DFT results

DFT (r2SCAN) gives RuRhPt4Al6 intermetallic [I4/mmm] an electronic density of states near the Fermi level (within about 0.4 eV) of 0.261 states/eV per atom.
DFT-PBEsol gives GeO2 [C2/m] (remark: without LO-TO splitting) an ω_max(Γ) of 811 cm-1. In experiments on GeO2 (rutile-type, P42/mnm), the highest zone-centre phonon is 873 cm⁻¹ (300 K, micro-Raman spectroscopy).
EV93 gives barium oxide [P63mc] a ⟨ε_∞⟩ of 3.685, a direction-averaged n(0) of 1.919 and a linear birefringence (e-ray index minus o-ray index) of 0.022. As measured, BaO (Fm-3m) has an electronic permittivity of 4 (298 K) and a refractive index of 1.98 (at 589.3 nm, 293 K).
DFT (r2SCAN) gives Ca2NiPtN (calcium nickel platinum nitride) [P4/mmm] a second-order elastic constant C33 of 312.4 GPa, a second-order elastic constant C44 of 35.07 GPa, an unscreened plasma energy averaged over polarisation directions of 3.538 eV, an unscreened plasma energy in the basal plane of 1.259 eV, an intraband plasma frequency ω_p (E ∥ c) of 5.863 eV and an orientation-averaged ρλ product of 20.82 10⁻¹⁶ Ω m².